First-principles data

With r²SCAN+rVV10, we obtain for Pt1 S6 Sn1 Ti1 (P3m1, trigonal) (in the unit cell of ZrSnPtS6) a calculated smallest valence-to-conduction band gap at the same k-point of 0.579 eV.

Calculations on HfO2 (P42/nmc) (+1.6% uniaxial strain along [110], other dimensions held) with HSE yield a calculated smallest valence-to-conduction band gap at the same k-point of 6.332 eV and a tension-positive uniaxial stress of 8.208 GPa. Experimentally, unstrained HfO2 (monoclinic, P21/c) has a smallest direct gap of 5.61 eV (powder, 300 K, diffuse reflectance).